| Crystal | Symmetry | Case | Method | Remark | Result | lab value |
|---|---|---|---|---|---|---|
| GaAu3Sr2 | Pmm2 | - | DFT-PBEsol | - | bulk modulus 57 GPa | - |
| CaSr2B2O6 | C2/m | - | DFT-PBEsol | - | atomic volume 12.3 Å³/atom | - |
| CdCaC2N4 | R-3m | periodic 2/2 multilayer | PET-OMAD-S (machine-learned potential) | - | E_form -0.46 eV atom⁻¹ | - |
| BaTaO3 | P4/mmm | - | N12 | - | atomic volume 13.4 Å³/atom | - |
| SnTi3 | Pm-3m | - | DFT-HSE06 | doubtful | average electron speed at the Fermi level 2.222 10⁵ m/s | - |
| NaRbAsH | P3m1 | - | DFT-PBEsol | doubtful | average ε_∞ 5.502; long-wavelength refractive index n_∞ averaged over polarisation directions 2.346 | - |
| Zr2CSb | P63/mmc | - | DFT-PBEsol | - | E_form -0.89 eV atom⁻¹ | - |
| ZnHgSe2 | Pmc21 | keeping the HgCdSe2 lattice | PET-OMat-S (machine-learned potential) | without LO-TO splitting | highest Γ-point phonon frequency 164 cm^-1 | - |
| wurtzite CdS | - | biaxial ε_∥ = +1.5%, (0001) plane | DFT (LDA) | - | atomic volume 24.4 Å³/atom | unstrained CdS (P63mc): volume 25.12 Å³/atom (diffraction) |
| In3AuP2Te2 | P-4m2 | - | HISS+SOC | - | calculated E_gap 0.40 eV | - |
| Cu3Ti2Ca | P4/mmm | - | DFT (LDA) | doubtful: it includes the strain energy of another functional's geometry | E_form -0.01 eV atom⁻¹ | - |
| Ga2Mg2BaLi2 | R-3m | keeping the Li2BaMg2Si2 lattice | DFT-HSE06 | - | calculated E_gap 0.00 eV | - |
| Au2SrBa4S7O | Cm | biaxial ε_∥ = -1.5%, (100) plane | DFT-HSE06 | - | calculated minimum direct band gap 1.183 eV | - |
| AlB3N3Sb | R3m | keeping the AlB3N3As lattice | AM05 | - | DOS within ~0.2 eV of E_F 0.135 states/eV per atom | - |
| Ag4CaSb2 | R-3m | - | mBEEF | - | calculated E_gap 0.00 eV | - |
| AlSiCN | P3m1 | -2.4% uniaxial deformation along [11-20] | DFT-r2SCAN | - | atomic volume 10.2 Å³/atom | - |